At the LDA level, wurtzite-structure GaN with 8.33% of its cation sites occupied by Sc (zero stress, one Ga44Sc4N48 special quasirandom structure (SQS)) shows a lattice constant a of 3.180 angstrom and a lattice parameter c of 5.151 angstrom.
According to r2SCAN+rVV10, wurtzite GaN with Hf on 18.8% of the cation sites and compensating vacancies on 6.25% of the cation sites (stress-free, one quasi-random Ga36Hf9N48 cell) (remark: not checked against measurements) has a lattice constant a of 3.262 angstrom and a lattice parameter c of 5.153 angstrom.
At the r2SCAN+rVV10 level, perovskite-type SrTiO3 in which zirconium replaces 1 of the titanium atoms in 4 formula units (stress-free, space group P1, pseudocubic axes a ≤ b ≤ c) (remark: not checked against measurements; its symmetry isn't settled) shows an a of 3.929 angstrom, a lattice parameter b of 3.930 angstrom, a c of 4.000 angstrom, a V/Z of 61.77 Å^3, a mean metal–anion–metal bridging angle between octahedra of 168.2 ° and a max. cell-angle deviation from 90° of 0.1 °.
According to LDA, (Mg, Nb) co-doped SrTiO3 perovskite (1 Mg and 2 Nb on Ti sites per 8 f.u.) (most stable configuration found, fully relaxed, P1 symmetry, pseudocubic a ≤ b ≤ c) (remark: not checked against measurements) has an a of 3.866 angstrom, a lattice parameter b of 3.866 angstrom, a c of 3.931 angstrom, a V/Z of 58.76 Å^3 and a mean metal–anion–metal bridging angle between octahedra of 169.2 °.
According to LDA, AlN with 33.3% cation-site Lu doping in the layered-hexagonal (h-BN-type) phase, layers held planar (in-plane lattice fixed to that of wurtzite (0001) at +1% biaxial strain, one Al32Lu16N48 special quasirandom structure) (remark: not checked against measurements) has a lattice constant a of 3.323 angstrom and a lattice parameter c of 4.553 angstrom.
According to RPBE, YCoC2 (Amm2) (axes a < b < c) has an a of 3.619 angstrom, a lattice parameter b of 4.528 angstrom and a c of 6.019 angstrom. In experiments on YCoC2 (Amm2), a = 3.54, b = 4.52, c = 6.03 Å (on the paper's own axes).
According to LDA, wurtzite AlN with 8.33% Mg and 8.33% Zr on the cation sublattice ((0001) growth plane, -2% biaxial strain, disorder represented by a single quasi-random Al40Mg4Zr4N48 supercell) (remark: not checked against measurements) has a lattice constant a of 3.095 angstrom and a lattice parameter c of 5.044 angstrom.
At the r2SCAN+rVV10 level, Al0.67Sc0.33N with 16.7% cation-site La doping in the layered-hexagonal (h-BN-type) phase, layers held planar (in-plane lattice fixed to that of wurtzite (0001) at +2% biaxial strain, one Al24Sc16La8N48 special quasirandom structure) (remark: not checked against measurements) shows a lattice constant a of 3.485 angstrom and a lattice parameter c of 4.717 angstrom.
According to PBEsol, Pca2₁ ZrO2 ((101) film, biaxial in-plane strain of +3%) (remark: not checked against measurements) has a lattice constant a of 5.276 angstrom, a lattice constant b of 5.202 angstrom and a lattice parameter c of 5.079 angstrom.
According to r2SCAN+rVV10, Ba-doped, O-deficient anatase TiO2 (1 Ba_Ti + 1 V_O in 16 f.u.) (most favorable arrangement found, P1 symmetry, no external stress, a ≤ b in the ideal anatase frame) (remark: not checked against measurements; the anatase cell is partly reconstructed) has an a of 3.775 angstrom, a lattice parameter b of 3.815 angstrom, a c of 9.677 angstrom, a V/Z of 34.82 Å^3 and a max. cell-angle deviation from 90° of 1.8 °.
According to PBEsol, w-ZnO with 50% Mg on the cation sublattice, ordered as complete columns parallel to c (unstrained Zn24Mg24O48 supercell) (remark: not checked against measurements) has a lattice constant a of 3.255 angstrom and a lattice parameter c of 5.156 angstrom.
At the HSE06 level, Hf0.5Zr0.5O2 in the polar orthorhombic Pca2_1 structure with Sc replacing 6.25% of the cations and O vacancies on 1.56% (compensating) and 3.12% (uncompensated) of the O sites (zero stress, one Hf15Zr15Sc2O61 special quasirandom structure (SQS)) (remark: not checked against measurements) shows a lattice constant a of 5.246 angstrom, a lattice constant b of 5.043 angstrom and a lattice parameter c of 5.069 angstrom.